Calculations on a sheet of TiAsI [P3m1] (1 layer) with rev-vdW-DF2 yield a calculated bandgap of 0.84 eV.

Calculations on a nanosheet of Ga8Se5S3 with GGA-PBEsol yield a calculated bandgap of 2.20 eV.

Calculations on a (100)-oriented film of CoPt2Ni3 (thickness: approx. 13 Å, indexing: ordered cell, substitution: Ru for outermost Pt) with PBE+rVV10L yield a calculated bandgap of 0.00 eV.

With HSE06@PBE, we obtain for a nanosheet of WSeTe [P63mc, No. 186] (2 monolayers) a calculated bandgap of 1.11 eV.

Calculations on γ-GeSi2N4 with revPBE yield a calculated bandgap of 3.20 eV.

With HSEsol, we obtain for the (10-10) surface of wurtzite CdSe [P63mc] (11.1 Å film) a calculated bandgap of 2.05 eV. In experiments on bulk CdSe (P63mc), the band gap is 1.74 eV (300 K).

Calculations on PbZrBr6 [P312] with HSE06@PBE yield a calculated bandgap of 3.86 eV.

With r2SCAN+rVV10+SOC, we obtain for a nanosheet of NbWS4 [Cm, No. 8] (2 monolayers) a calculated bandgap of 0.00 eV.

Calculations on the (100) surface of rock salt GeTe (18.0 Å thin film) with LDA yield a calculated bandgap of 0.52 eV. Measurements on bulk GeTe (distorted rock salt, R3m) find a band gap of 0.6 eV.

Calculations on Zn2SiGeP4 [I-4, No. 82] with HSE06@PBE yield a calculated bandgap of 1.86 eV.

With GGA-PBEsol, we obtain for the (111) surface of L12 Au3Ni (6.9 Å thin film) a calculated bandgap of 0.00 eV.

With HSE06@PBE, we obtain for gahnite (ZnAl2O4) a calculated bandgap of 5.68 eV.

With HSE06@PBE, we obtain for AlCl3 [C2/m] a calculated bandgap of 6.62 eV.

Calculations on the (10-10) surface of HfN [P63/mmc, No. 194] (13.6 Å thin film) with rVV10 yield a calculated bandgap of 0.00 eV. As measured, bulk HfN (Fm-3m) has a band gap of 0 eV (a metal, no gap).

With LDA, we obtain for a (110)-oriented film of ZrSiO4 (~9 Å thick, outermost O replaced by Se) a calculated bandgap of 1.17 eV.

With PBEsol+D3(BJ), we obtain for tetragonal GeO2 a calculated bandgap of 1.31 eV. When it is measured, the band gap is 4.68 eV (rutile).

With GGA-PBE, we obtain for VMoGe4 [P21/m, No. 11] a calculated bandgap of 0.00 eV.

Calculations on the (110) surface of CsKSnCl6 [F-43m, No. 216] (3.7 Å thin film) with PBE0@PBE yield a calculated bandgap of 5.12 eV.

With r2SCAN+rVV10, we obtain for GaFe3O6 [R3, No. 146] a calculated bandgap of 0.00 eV.

With GGA-PBE, we obtain for the (100) surface of CoSbO4 [I-4m2] (3.9 Å film) (remark: doubtful: the gap is so narrow that the bands may be crossed or inverted) a calculated bandgap of 0.13 eV.

Calculations on MgAu [R-3m, No. 166] with r²SCAN yield a calculated bandgap of 0.00 eV.

Calculations on InAlGa2As2Sb2 [Pm] with LDA yield a calculated bandgap of 0.00 eV.

With PBE+D3(BJ), we obtain for SnO [Pmn21, No. 31] a calculated bandgap of 1.26 eV. In the lab, SnO (P4/nmm) shows a band gap of 0.7 eV (indirect, approximate).

With r2SCAN+rVV10, we obtain for the (11-20) surface of MgZnTe2 [P3m1, No. 156] (4.5 Å thin film) a calculated bandgap of 3.21 eV.

Calculations on cubic perovskite CsPbBr3 with rSCAN yield a calculated bandgap of 1.97 eV.

Calculations on a sheet of TaSe2 [P63/mmc] (2 layers) with r2SCAN+D3(BJ)-ATM+SOC yield a calculated bandgap of 0.00 eV. Experimentally, bulk TaSe2 (P63/mmc) has a band gap of 0 eV (a metal, no gap).

With GLLB-SC, we obtain for the (110) surface of zinc-blende AlP [F-43m] (13.6 Å film) a calculated bandgap of 2.21 eV. As measured, bulk AlP (F-43m) has a band gap of 2.45 eV (300 K, indirect).

With PBEsol+D3(BJ), we obtain for a sheet of LiBiCl2Br2 [Cmmm] (2 layers) a calculated bandgap of 2.75 eV.

With TPSS, we obtain for a sheet of Si3H (with F for the outermost H) a calculated bandgap of 0.75 eV.

With SCC-DFTB (tight binding), we obtain for the (10-10) surface of 4H-Ag (4.9 Å thin film) (remark: doubtful) a calculated bandgap of 0.00 eV. Measurements on bulk Ag (Fm-3m) find a band gap of 0 eV (a metal, no gap).

With rSCAN, we obtain for the (100) surface of rutile SnO2 [P42/mnm, No. 136] (11.9 Å thin film) a calculated bandgap of 1.93 eV. As measured, bulk SnO2 (rutile, P42/mnm) has a band gap of 3.5 eV.

Calculations on the (110) surface of Heusler TiFe2Sn [Fm-3m, No. 225] (10.5 Å thin film) with revPBE (remark: doubtful) yield a calculated bandgap of 0.00 eV.